Computed values

Crystal	Space group	System	Functional	Remark	Result	experimental value
SrMoO3	Pm-3m, #221	P = 20 GPa	PBE+SOC	-	theoretical E_gap 0.00 eV	-
PtCu	P4/mmm, #123	P = 12 GPa	MEAM (force field)	-	lowest optical phonon frequency at Γ (imaginary shown as negative) 178.3 1/cm	-
hexagonal close-packed Pb	-	-	PBEsol	-	density of electronic states g(E) within roughly 0.2 eV on either side of the Fermi level 0.546 states/eV per atom; VRH shear modulus G 11.16 GPa; Hill-averaged Young's modulus 31.02 GPa; single-crystal elastic constant C11 70.87 GPa; single-crystal elastic constant C12 43.36 GPa; single-crystal elastic constant C13 33.81 GPa	Pb (Fm-3m): shear modulus 5.59 GPa (293 K, typical value); Pb (fcc, Fm-3m): Young's modulus 16 GPa (298 K)
HgBiSeS2	-	nanosheet	HSE06@PBE	-	conduction band minimum below the vacuum level 4.05 eV	-
Co	Fm-3m	+1% uniaxial strain along [111]	SevenNet-l3i5 (machine-learned potential)	-	energy relative to the unstrained structure 0.873 meV atom⁻¹; stress along the uniaxial loading direction (positive for tension) 2.593 GPa	-
full-Heusler TaRu2Al	-	-	PW91	doubtful	density of electronic states g(E) within roughly 0.2 eV on either side of the Fermi level 0.031 states/eV per atom	-
AgAl	P-6m2, #187	+0.8% [0001] uniaxial strain	PBE	-	density of electronic states g(E) within roughly 0.2 eV on either side of the Fermi level 0.261 states/eV per atom; mean carrier speed at the Fermi energy 9.936 10⁵ m/s; stress along the uniaxial loading direction (positive for tension) 1.033 GPa	-
In6N5P	P3m1, #156	-	PET-OMat-S (machine-learned potential)	-	bulk modulus K 102 GPa	-
MoAl2	P4/mmm	+0.75% biaxial strain in the (001) plane	PBE	-	lattice strain Δd/d0 of the (001) planes -0.345 %	-
ReSSe	-	nanosheet	PBE	-	electron work function 4.18 eV	-
rutile HfO2	P4_2/mnm, #136	-	PBE	-	volume 12.9 Å3/atom	HfO2 (P21/c): volume 11.53 Å³/atom (diffraction)
Zr4NbO10	Immm, #71	-	SevenNet-l3i5 (machine-learned potential)	-	formation enthalpy -3.05 eV/atom	-
In4SbP3	P-43m, #215	-	SevenNet-l3i5 (machine-learned potential)	without LO-TO splitting	ω_max(Γ) 309 1/cm	-
TiMo3	Cmmm, #65	lattice fixed to that of WMo3	LDA	-	density of electronic states g(E) within roughly 0.2 eV on either side of the Fermi level 0.864 states/eV per atom; mean carrier speed at the Fermi energy 4.597 10⁵ m/s	-
Al2PAs	Pmn2_1, #31	+1.6% biaxial strain parallel to (001), zero out-of-plane strain	GFN1-xTB (tight binding)	-	energy relative to the unstrained structure 5.454 meV atom⁻¹; mean in-plane stress σ∥ (positive = tensile) 2.456 GPa	-
PtSSe	P-3m1, #164	-	rSCAN	doubtful	density of electronic states g(E) within roughly 0.2 eV on either side of the Fermi level 0.124 states/eV per atom	-
ScBP2	Amm2, #38	P = 4 GPa	PBEsol	-	density of electronic states g(E) within roughly 0.4 eV on either side of the Fermi level 0.223 states/eV per atom	-
CrNbS4	-	nanosheet	optB86b-vdW	not the ground state	electron work function 5.86 eV	-
SnSi7C5Ge3	Pm, #6	ε_biax = -0.75% in the (010) plane	PBEsol	-	a-axis length 6.085 Å; lattice parameter b 3.183 Å; c-axis lattice parameter 11.37 Å; calculated density 4.567 g/cc; avg. NN distance rNN 2.010 Å; minimum first-shell distance around Ge 2.265 Å	-
In2SSeTe	-	nanosheet	LDA	doubtful	electron work function 5.85 eV	-
TlCo6InO8	I4/m	-	PBE+U	-	magnetization M 0.00 μB per atom	-
RbKAs2F12	P-1, #2	ε_biax = -0.8% in the (001) plane	PBEsol	-	maximum first-shell bond length around arsenic 1.754 Å; lattice strain Δd/d0 of the (001) planes 0.317 %	-
In4AlGaAs4Sb2	P3m1	-2.4% uniaxial strain along [1-100]	PBEsol	-	energy relative to the unstrained structure 3.406 meV atom⁻¹; stress along the uniaxial loading direction (positive for tension) -1.677 GPa	-
MnCuF4	Cmmm, #65	lattice fixed to that of MnFeF4	RPBE	-	density of electronic states g(E) within roughly 0.2 eV on either side of the Fermi level 0.436 states/eV per atom; spin polarisation near the Fermi level 100 %; maximum local spin moment 3.748 μ_B	-
InGaAl2Se6	P-3m1, #164	-	r²SCAN	doubtful: it includes the strain energy of another functional's geometry	formation enthalpy -0.66 eV/atom	-
SnSi2O6	C2, #5	-	PBEsol+D3(BJ)	-	effective mass of electrons 0.55 m₀	-
InBNSb	P3m1	-	PBEsol	-	calculated density 6.352 g/cc; avg. NN distance rNN 1.891 Å; a-axis length 3.593 Å; c-axis lattice parameter 6.110 Å; first-shell ⟨d⟩ at the B site 1.526 Å	-
YSc3GaN5	Cm, #8	-	PBEsol	-	formation enthalpy -1.59 eV/atom	-
HgZn3Se2Te2	P3m1, #156	+3% biaxial strain parallel to (0001), zero out-of-plane strain	PBE	-	avg. NN distance rNN 2.639 Å; minimum first-shell distance around Te 2.702 Å; maximum first-shell bond length around tellurium 2.837 Å	-
Ti	Fm-3m	-	MEAM (force field)	-	volume 17.7 Å3/atom	Ti (P63/mmc): volume 17.66 Å³/atom (diffraction)
WMoS3Se	P3m1, #156	-	GW (G0W0 from PBEsol)	-	theoretical E_gap 1.11 eV	-
TaWMoSi6	Cm, #8	-	r²SCAN	doubtful: it includes the strain energy of another functional's geometry	formation enthalpy -0.37 eV/atom	-